With r2SCAN, we obtain for zincblende aluminum arsenide a hole mass (harmonic mean over directions) of 0.264 m_e.
With PBEsol, we obtain for Cs₂RbI₃ (#164) a hole mass (harmonic mean over directions) of 0.851 m_e, a shear modulus (Hill average) of 7.61 GPa, a Young's modulus (Hill average) of 19.11 GPa, a highest zone-centre vibration of the computed cell of 65.06 cm⁻¹, an energy of mixing from CsI and RbI in the Pm-3m structure of 3.932 meV/atom and a Poisson's ratio (Hill average) of 0.255.
Calculations on K3OI (Pm-3m) (at 2 GPa) with PBEsol+D3(BJ) yield a hole mass (harmonic mean over directions) of 1.113 m_e.
With PBEsol, we obtain for antiperovskite Ca₃NSb (biaxial ε∥ = -1%, (111) plane) (remark: doubtful: the gap is so narrow that the bands may be inverted) a hole mass (harmonic mean over directions) of 0.129 m_e.
Measurements on unstrained CuAlO2 (delafossite 3R, R-3m) find a hole mass of 0.6 m_e (single crystal, in the basal plane, 300 K, ARPES). With PBEsol, we obtain for delafossite copper aluminum oxide (#166) (uniaxial ε_[112̄0] = +1.5%, ε⊥ = 0) (remark: doubtful) a hole mass (harmonic mean over directions) of 2.091 m_e.
Measurements on unstrained GaP (F-43m) find a hole mass of 0.5 m_e (mean value). With LDA, we obtain for zinc-blende GaP (F-43m) (+1% biaxial strain in the (001) plane) a hole mass (harmonic mean over directions) of 0.189 m_e, an energy relative to the unstrained cell of 1.782 meV/atom and a mean in-plane stress, positive in tension of 1.419 GPa.
Calculations on rock-salt BaS (Fm-3m) (-2% biaxial strain in the (001) plane) with PBEsol yield a hole mass (harmonic mean over directions) of 0.505 m_e, a shear modulus (Hill average) of 27.82 GPa, a Young's modulus (Hill average) of 71.19 GPa, an energy relative to the unstrained cell of 10.86 meV/atom and a mean in-plane stress, positive in tension of -2.701 GPa.
With PBEsol, we obtain for potassium auride oxide (K₃AuO) (#221) (biaxial ε∥ = -1%, (001) plane) (remark: doubtful) a hole mass (harmonic mean over directions) of 1.873 m_e.
With RPBE, we obtain for rutile germanium dioxide a hole mass (harmonic mean over directions) of 1.317 m_e.
With r²SCAN+D3(BJ), we obtain for zinc-blende BeS (F-43m) (at 6 GPa) a hole mass (harmonic mean over directions) of 0.453 m_e.
With LDA, we obtain for chalcopyrite LiGaTe2 (I-42d) (at 2 GPa) a hole mass (harmonic mean over directions) of 0.317 m_e.
With r2SCAN, we obtain for 2H delafossite copper indium oxide (remark: doubtful) a hole mass (harmonic mean over directions) of 2.803 m_e.
Measurements on unstrained PbSe (halite, Fm-3m) find a hole mass of 0.34 m_e. With WC, we obtain for rocksalt lead selenide (uniaxial strain ∥ [001]: +3%) a hole mass (harmonic mean over directions) of 0.121 m_e, an energy relative to the unstrained cell of 9.983 meV/atom and a uniaxial stress, positive in tension of 3.448 GPa.
Calculations on KZnSb (#187) with SCAN yield a hole mass (harmonic mean over directions) of 0.112 m_e.
With GLLB-SC, we obtain for BaMg2Sb2 (P-3m1) (on the lattice of BaMg2Bi2) a hole mass (harmonic mean over directions) of 0.277 m_e.
With LDA, we obtain for NaN3 (R-3m) a hole mass (harmonic mean over directions) of 2.092 m_e.